{"formula": "calcium metastannate", "sg": "R-3, rhombohedral", "case": "-2% strain applied along the [11-20] axis", "xc": "r2SCAN meta-GGA", "atomic volume [Å³/atom]": 13.3, "lab value": "unstrained CaSnO3 (R-3): volume = 13.29 Å³/atom (diffraction)"}
{"formula": "Ge9C", "sg": "R3m, rhombohedral", "case": "+1.6% strain applied along the [0001] axis", "xc": "r2SCAN+rVV10", "atomic volume [Å³/atom]": 20.7}
{"formula": "barium aluminum oxide", "sg": "P6322, hexagonal", "xc": "PBEsol+D3(BJ)", "atomic volume [Å³/atom]": 14.6, "lab value": "volume = 14.82 Å³/atom (diffraction)"}
{"formula": "RuC2", "sg": "Immm, orthorhombic", "xc": "HSE06 hybrid DFT", "atomic volume [Å³/atom]": 9.1}
{"formula": "Ga4LuN5", "sg": "I4/m, tetragonal", "xc": "r2SCAN+D3(BJ)-ATM", "atomic volume [Å³/atom]": 10.3}
{"formula": "RuAl2", "sg": "I4/mmm", "case": "-2.25% uniaxial strain along [110]", "xc": "DFT (PBEsol)", "atomic volume [Å³/atom]": 13.5}
{"formula": "CdRhMg4", "sg": "P4/mmm, tetragonal", "xc": "r2SCAN meta-GGA", "atomic volume [Å³/atom]": 18.9}
{"formula": "Cu2ScGaS4", "sg": "I-4", "xc": "MACE-MPA-0 (machine-learned potential)", "atomic volume [Å³/atom]": 20.3}
{"formula": "Rh2Y2Mg", "sg": "Immm, orthorhombic", "case": "under 3 GPa", "xc": "HSE06 hybrid DFT", "atomic volume [Å³/atom]": 20.1}
{"formula": "pyrite-type silicon(IV) oxide", "case": "under 3 GPa", "xc": "non-SCC DFTB (tight binding)", "atomic volume [Å³/atom]": 6.9, "lab value": "SiO2 (P3121) at ambient pressure: volume = 12.62 Å³/atom (diffraction)"}
{"formula": "AlMo6Ge", "sg": "Pm-3, cubic", "xc": "DFT-LDA", "atomic volume [Å³/atom]": 14.6}
{"formula": "MoNbB2", "sg": "Pmc21, orthorhombic", "xc": "HISS", "atomic volume [Å³/atom]": 10.6}
{"formula": "In2ScLa5N2", "sg": "I4/mmm, tetragonal", "xc": "HSE06 hybrid DFT", "atomic volume [Å³/atom]": 25.4}
{"formula": "LiN3", "sg": "C2/m", "xc": "PET-OMAD-S (machine-learned potential)", "atomic volume [Å³/atom]": 10.6}
{"formula": "CdSbP", "sg": "C2", "case": "+1% uniaxial strain along [100]", "xc": "DFT-LDA", "atomic volume [Å³/atom]": 25.4}
{"formula": "rock-salt calcium monotelluride", "sg": "Fm-3m, cubic", "case": "under 1.5 GPa", "xc": "r2SCAN meta-GGA", "atomic volume [Å³/atom]": 31.4, "lab value": "CaTe (Fm-3m) at ambient pressure: volume = 31.93 Å³/atom (diffraction)"}
{"formula": "ZrTaZn", "sg": "Imma", "xc": "DFT (PBEsol)", "atomic volume [Å³/atom]": 18.1}
{"formula": "rock-salt lanthanum monoselenide", "xc": "PET-OMAD-S (machine-learned potential)", "atomic volume [Å³/atom]": 27.3, "lab value": "volume = 27.65 Å³/atom (diffraction)"}
{"formula": "ZnHf4C2P", "sg": "P-6m2, hexagonal", "xc": "MS0", "atomic volume [Å³/atom]": 15.5}
{"formula": "Zr2RuSi2", "sg": "Immm", "case": "-1% uniaxial strain along [001]", "xc": "PET-OMat-S (machine-learned potential)", "atomic volume [Å³/atom]": 16.8}
{"formula": "ordered Si0.5Ge0.5Cl2", "sg": "Pmn21, orthorhombic", "xc": "r2SCAN+D3(BJ)", "atomic volume [Å³/atom]": 28.5}
{"formula": "In2TiY2", "sg": "Immm, orthorhombic", "xc": "DFT (PBEsol)", "atomic volume [Å³/atom]": 25.2}
{"formula": "Zn3Be2Se5", "sg": "R3m, rhombohedral", "xc": "PET-MAD-S 1.6 (machine-learned potential)", "atomic volume [Å³/atom]": 20.5}
{"formula": "ScLuB2O6", "sg": "R-3, rhombohedral", "case": "+1% strain applied along the [0001] axis", "xc": "PET-OMat-S (machine-learned potential)", "atomic volume [Å³/atom]": 10.9}
{"formula": "hafnium monosulfide", "sg": "P63/mmc, hexagonal", "xc": "HSE06 hybrid DFT", "atomic volume [Å³/atom]": 16.8}
{"formula": "PdZrSi", "sg": "F-43m, cubic", "xc": "DFT (PBEsol)", "atomic volume [Å³/atom]": 18.3}
{"formula": "Sn5InNi2Sr2", "sg": "Amm2, orthorhombic", "xc": "HSE06 hybrid DFT", "atomic volume [Å³/atom]": 24.4}
{"formula": "NiRhYB2C", "sg": "I-4m2, tetragonal", "xc": "r2SCAN meta-GGA", "atomic volume [Å³/atom]": 11.5}
{"formula": "CuIrAg4", "sg": "I422, tetragonal", "xc": "DFT-LDA", "atomic volume [Å³/atom]": 15.9}
{"formula": "Al4CuCo3", "sg": "P4/mmm, tetragonal", "xc": "DFT (PBEsol)", "atomic volume [Å³/atom]": 11.6}
{"formula": "AlMoTi2N2", "sg": "Imm2, orthorhombic", "case": "under 4 GPa", "xc": "PET-MAD-S 1.6 (machine-learned potential)", "atomic volume [Å³/atom]": 11.7}
{"formula": "ordered K2Se0.5Te0.5", "sg": "R-3m, rhombohedral", "xc": "DFT-LDA", "atomic volume [Å³/atom]": 38.0}